Co7 Sc2 (C2/m, no. 12) was studied in r2SCAN, where its volume equals 12.9 Å³/atom.
Within r2SCAN, Co2 Hf2 Zn1 (Immm, no. 71) is found to have a volume of 15.4 Å³/atom.
Al2 Co1 Ga1 Ir2 Ti3 (Amm2, no. 38) was studied in r2SCAN, where its volume equals 14.6 Å³/atom.
Within r2SCAN+rVV10, La2GeSb (Cmcm) is found to have a volume of 31.1 Å³/atom.
Ba3 Ga4 Rh4 (I-43m, no. 217) was studied in r2SCAN, where its volume equals 22.4 Å³/atom.
Sc2GaC (C2/c) was studied in r2SCAN, where its volume equals 17.2 Å³/atom.
Within r2SCAN+rVV10, As2 Cu1 Ga3 Te2 (P-4m2, no. 115) is found to have a volume of 24.6 Å³/atom.
Within r2SCAN, Fe3Pd (P4/mmm) is found to have a volume of 12.8 Å³/atom. Experiment gives Fe3Pd (Pm-3m) a volume of 13.91 Å³/atom (diffraction).
Within r2SCAN, Nb2Ni3Ru3 (Pmmm) is found to have a volume of 13.3 Å³/atom.
Within r2SCAN, In2 P1 Pd8 (P4/mmm, no. 123) is found to have a volume of 15.7 Å³/atom.
Al2 Fe7 Sc3 (R-3m, no. 166) was studied in r2SCAN, where its volume equals 14.6 Å³/atom.
Mg2 Ni3 Sb3 Ta1 (Cc, no. 9) was studied in r2SCAN, where its volume equals 18.0 Å³/atom.
Within r2SCAN, Fe4 Ga3 Ge1 Ru8 (R-3m, no. 166) is found to have a volume of 13.2 Å³/atom.
Within r2SCAN, Ag2 N4 O8 Pd1 (P2_1/c, no. 14) is found to have a volume of 13.2 Å³/atom.
C14H8N2 (P21/c) was studied in r2SCAN+rVV10, where its volume equals 10.0 Å³/atom. In the lab, it shows a volume of 10.44 Å³/atom (296 K, diffraction).
Within r2SCAN, Ag3 Ge4 Sr2 Zn1 (P-4m2, no. 115) is found to have a volume of 21.4 Å³/atom.